First-principles data

aragonite-type PbCO3 by MACE-MPA-0 (a learned potential that was trained on PBE), at its own relaxed structure and not DFT's → atomic volume 14 Å3/atom; vs experiment: volume = 13.54 Å³/atom (diffraction)
Cu2ZnSnSe4 in I-42m by r2SCAN → E_form -0.5 eV per atom; vs experiment: Cu2ZnSnSe4 (I-4): formation enthalpy = -392 kJ/mol (calorimetry of direct synthesis from the elements)
intermetallic Fe2MnGa in Fm-3m by rVV10 → local spin moment on Fe 0.00 Bohr magnetons, local spin moment on Mn 2.17 Bohr magnetons
SrMg3SiN4 in I41/a by revTPSS → calculated smallest valence-to-conduction band separation at the same k-point 2.81 eV
Eu2ZnGe2OS6 in P-421m by HSE06 → calculated bandgap 2.0 eV; vs experiment: band gap = 2.35 eV (powder, diffuse reflectance)
beta-K2CrO4 by BLYP (remark: it relaxed far from the starting structure; the highest polar mode's) → zone-centre transverse optical phonon frequency 907 cm⁻¹
Pb2(VO)3(SeO3)5 in Pnma, geometry optimized at the r²SCAN+U level by B3LYP → calculated bandgap 4.0 eV; vs experiment: Pb2(VO)3(SeO3)5 (orthorhombic): band gap = 3.14 eV
intermetallic LaV2Al20 in Fd-3m by MS2 → magnetic moment per atom 0.0 Bohr magnetons per atom
Mn4Nb2O9 in P-3c1 by HSEsol → calculated bandgap 3.5 eV
zinc indium sulfide (Zn2In2S5) in R3m by MS2 → E_form -0.6 eV per atom
FeGe(OH)6 in P1 by revPBE → magnetic moment per atom 0.3 Bohr magnetons per atom
La10OSe14 in I41/acd by HSE06+D3 → calculated smallest valence-to-conduction band separation at the same k-point 2.24 eV
almandine garnet Fe3Al2Si3O12 by PBE → local spin moment on Fe 3.47 Bohr magnetons
barium ytterbium tantalum oxide (Ba2YbTaO6) in Fm-3m by revPBE+D3 → calculated smallest valence-to-conduction band separation at the same k-point 0.19 eV
chalcopyrite LiInTe2 by PBE → unit cell dimension a 6.552 angstrom, unit-cell parameter c 12.821 angstrom; vs experiment: a = 6.418, c = 12.498 Å (chalcopyrite)
SrB4O7 in Pmn21 by SCAN → unit cell dimension a 10.679 angstrom, lattice parameter b 4.416 angstrom, unit-cell parameter c 4.227 angstrom; vs experiment: a = 10.724, b = 4.447, c = 4.239 Å (diffraction, on the paper's own axes)
BaV6O11 in P63/mmc by vdW-DF-cx → magnetic moment per atom 0.1 Bohr magnetons per atom
B1 SrO by LDA → top Γ-point phonon frequency ν_max with the long-range dipole-dipole (LO-TO) correction 473 cm⁻¹, ω_LO(q → 0) 473 cm⁻¹; vs experiment: zone-centre LO phonon = 487 cm⁻¹ (approximate, from high-frequency cut-off, second-order Raman)
GdAlO3 perovskite by revPBE → elastic stiffness constant C33 338 GPa, elastic stiffness constant C44 124 GPa, elastic stiffness constant C66 140 GPa
CeVO4 in I41/amd by PBE → elastic stiffness constant C33 270 GPa, elastic stiffness constant C44 38.4 GPa, elastic stiffness constant C66 12.2 GPa
zirconium selenide (ZrSe3) in P21/m by rev-vdW-DF2 → atomic volume 24 Å3/atom; vs experiment: volume = 23.74 Å³/atom (diffraction)
SrHI3O9 in P21/c, r2SCAN-optimized structure by G0W0 from HSE06 → calculated smallest valence-to-conduction band separation at the same k-point 5.76 eV
rock-salt NaCl in Fm-3m by r²SCAN0 → G_iso 17.2 GPa, polycrystalline Young's modulus E 42.8 GPa, effective isotropic Poisson ratio 0.241, elastic stiffness constant C11 59.1 GPa, elastic stiffness constant C12 11.7 GPa, elastic stiffness constant C13 11.7 GPa; vs experiment: shear modulus = 14.7 GPa, Young's modulus = 40 GPa (rock salt), Poisson's ratio = 0.25 (rock salt), C11 = 48.7 GPa (single crystal, 298 K, adiabatic), C12 = 12.4 GPa (rock-salt, single crystal, 298 K)
ScNi2 in Fd-3m by MS2 → unit cell dimension a 6.832 angstrom; vs experiment: a = 6.906 Å (diffraction)
rutile NiF2 by r²SCAN0 → elastic stiffness constant C33 235 GPa, elastic stiffness constant C44 48.4 GPa, elastic stiffness constant C66 109 GPa; vs experiment: C33 = 220.8 GPa (300 K, ultrasonic pulse superposition), C44 = 46.5 GPa (300 K, ultrasonic pulse superposition), C66 = 99.4 GPa (300 K, ultrasonic pulse superposition)
barium tantalum selenide (Ba3Ta2Se9) in P21/c by HSE06+D3 → E_form -1.5 eV per atom
delafossite CuInO2 in R-3m by LDA → unit cell dimension a 3.272 angstrom, unit-cell parameter c 17.075 angstrom; vs experiment: a = 3.29, c = 17.39 Å (3-layer polytype, powder)
barium mercury sulfide (BaHgS2) in Pmc21 by r²SCAN+D4 → atomic volume 28 Å3/atom; vs experiment: volume = 27.86 Å³/atom (296 K, diffraction)
gamma-CuBr in F-43m by MS2 → unit cell dimension a 5.642 angstrom; vs experiment: a = 5.68 Å (cubic)
Heusler Ni2HfAl in Fm-3m by PET-OMATPES (a learned potential that was trained on r²SCAN), at its own relaxed structure and not DFT's → atomic volume 14 Å3/atom
potassium rhenium hydride (K2ReH9) in P-62m by r²SCANh → atomic volume 12 Å3/atom; vs experiment: volume = 12.23 Å³/atom (diffraction)
rynersonite (CaTa2O6), r2SCAN-optimized structure by r²SCAN with independent particles and HSE06's gap → electronic part of the relative permittivity (ε_el) 4.30